Calculated properties

PBE0@PBE gives neutral antisite Ga on the In sublattice in InGaO3 [R32] (calculated in a cell of 40 atoms) a theoretical widest gap in the density of states around E_F of 3.872 eV and a theoretical electronic gap between occupied and empty levels of 3.872 eV. In experiments on undoped InGaO3 (β-Ga2O3 type, C2/m), the band gap is 3.3 eV (approximate).

HSE06@PBE gives ordered Sn0.5Ge0.5S2 [P3m1] a theoretical widest gap in the density of states around E_F of 1.367 eV and a theoretical electronic gap between occupied and empty levels of 1.367 eV.

GFN1-xTB (tight binding) gives a Pd substitutional on Ti in rutile titania (1 out of 8) a theoretical widest gap in the density of states around E_F of 1.331 eV and a theoretical electronic gap between occupied and empty levels of 1.331 eV. Experimentally, undoped TiO2 (rutile, P42/mnm) has a band gap of 3.0 eV (bulk).

vdW-DF-cx predicts that a F substitutional on O (site 8 of 10) in ordered Ta1.5Nb0.5O5 [Pm] (5% F-doped) has a theoretical widest gap in the density of states around E_F of 1.814 eV and a theoretical electronic gap between occupied and empty levels of 0.000 eV.

hybrid DFT (HSE06) gives neutral antisite Ge on the Se sublattice in ordered GeS0.5Te0.25Se0.25 [Pm] (calculated in a cell of 32 atoms) a theoretical widest gap in the density of states around E_F of 0.446 eV and a theoretical electronic gap between occupied and empty levels of 0.259 eV.

DFT (PBEsol) predicts that Al substituting for Mg (site 3 of 4) in Mg2ZnO3 [P3m1] (25% Al) (remark: doubtful) has a theoretical widest gap in the density of states around E_F of 0.606 eV.

AM05 predicts that neutral antisite Se on the Mg sublattice in MgZn2S2Se [P3m1] (+1.5% biaxial strain in the (0001) plane of the ordered structure, 24-atom supercell) has a theoretical widest gap in the density of states around E_F of 0.891 eV and a theoretical electronic gap between occupied and empty levels of 0.891 eV.

DFT (r2SCAN) gives YSc2InN4 [I-4m2] a theoretical widest gap in the density of states around E_F of 1.184 eV and a theoretical electronic gap between occupied and empty levels of 1.184 eV.

HSE06@PBE predicts that a neutral Se vacancy defect in NaLaOSe [R3m] (calculated in a cell of 28 atoms) has a theoretical widest gap in the density of states around E_F of 1.715 eV and a theoretical electronic gap between occupied and empty levels of 1.508 eV.

hybrid DFT (HSE06) predicts that a Cl substitutional on O (site 3 of 3) in tantalum(V) oxide [Pmmn] (10% Cl-doped) (remark: doubtful: the moment doesn't fit the electron count, so bands are partly filled on this k-mesh) has a theoretical widest gap in the density of states around E_F of 3.375 eV, a theoretical electronic gap between occupied and empty levels of 0.000 eV, a total magnetic moment per cell of 0.737 μ_B and a maximum local spin moment of 0.297 μ_B. In the lab, Ta2O5 (phase not stated) shows a band gap of 4.0 eV (n-type).

r2SCAN+D3(BJ) predicts that RbBe2BO3F2 [R32] has a theoretical widest gap in the density of states around E_F of 6.890 eV and a theoretical electronic gap between occupied and empty levels of 6.890 eV. As measured, it has an optical gap of 8.18 eV (UV absorption edge).

DFT (PBE) predicts that neutral interstitial O in cubic indium germanate (calculated in a cell of 44 atoms) has a theoretical widest gap in the density of states around E_F of 1.299 eV and a theoretical electronic gap between occupied and empty levels of 1.299 eV. Experiment gives undoped In2Ge2O7 (C2/m) a band gap of 4.43 eV.